DFT results

At the HSE level, the (010) surface of CdSnO3 (P21/m) (9.8 Å film) shows a calculated band gap of 2.35 eV. Experiment gives bulk CdSnO3 (Pnma) a band gap of 3.0 eV (powder).
At the PBEsol+SOC level, RuIr₂Co₂ (P3̄m1, no. 164) shows a near-Fermi-level density of states (DOS, window half-width ≈ 0.2 eV) of 0.933 states/eV per atom, a largest single-site spin moment (m_max) of 1.615 μ_B and a maximum absolute m_orb over all atomic sites of 0.072 μ_B.
According to rev-vdW-DF2, In₂Te₂S₃ (C2/m, no. 12) has a formation energy of -0.31 eV/atom.
At the r2SCAN+rVV10+SOC level, In_Cu in L12 AuCu₃ (Pm3̄m, no. 221) (1 out of 24) (remark: doubtful: it includes the strain energy of another functional's geometry) shows a ΔE_sub of 0.10 eV.